Simulation summary

[r²SCAN0] wurtzite BP (P6₃mc), (101̄0) biaxial strain, ε = +1%: calculated band-gap energy = 2.50 eV [observed: unstrained BP (zinc blende, F-43m): band gap = 2.0 eV]
[r²SCAN+SOC] Zr-Pt-Al compound Zr₂PtAl₃ (P3m1), keeping the Ti₂PtAl₃ lattice: calculated band-gap energy = 0.00 eV
[hybrid DFT (HSE06)] Sr-Sn compound SrSn₄ (I4/mmm): calculated band-gap energy = 0.00 eV [observed: SrSn4 (Cmcm): band gap = 0 eV (a metal, no gap)]
[hybrid DFT (HSE06)] Al₂B₃P₄Sb (R3m): calculated band-gap energy = 1.06 eV
[hybrid DFT (HSE06)] Hf-Fe compound HfFe₅ (F4̄3m), under 7.5 GPa pressure: calculated band-gap energy = 0.00 eV
[hybrid DFT (HSE06)] Nb2PtAl3 (Cmmm), -1% biaxial strain in the (001) plane: calculated band-gap energy = 0.00 eV
[hybrid DFT (HSE06)] calcium hafnium zirconium antimonide Ca₂HfZrSb₄ (P2/m): calculated band-gap energy = 0.00 eV
[M06-HF] BaSrTa₂N₂O₄ (I4mm): calculated band-gap energy = 8.58 eV [observed: BaSrTa2N2O4 (alloy, Pm-3m): band gap = 1.95 eV (diffuse reflectance)]
[HISS] Lu-Pd-Al compound Lu₂PdAl₆ (P3̄m1): calculated band-gap energy = 0.00 eV
[PBE0] Hf-Ti-Ru-Al compound Hf₂TiRu₃Al₆ (Imm2) (remark: doubtful): calculated band-gap energy = 1.25 eV
[HISS] strontium calcium bismuth oxide SrCaBi₄O₈ (Cm), (100)-plane biaxial strain: +2.4%, cell clamped out of plane: calculated band-gap energy = 4.25 eV
[rVV10] hafnium zirconium titanium sulfide HfZrTiS₆ (P3m1): calculated band-gap energy = 0.37 eV
[DFT (r2SCAN)] magnesium copper nitride MgCuN (P4₂/mmc): calculated band-gap energy = 0.21 eV
[hybrid DFT (HSE06)] In7As3Sb4 (R3m): calculated band-gap energy = 0.00 eV
[hybrid DFT (HSE06)] ScAsS (P4/nmm): calculated band-gap energy = 0.00 eV
[hybrid DFT (HSE06)] CuNb2Sb3 (P-4m2), +1.5% uniaxial strain along [001], other dimensions held: calculated band-gap energy = 0.00 eV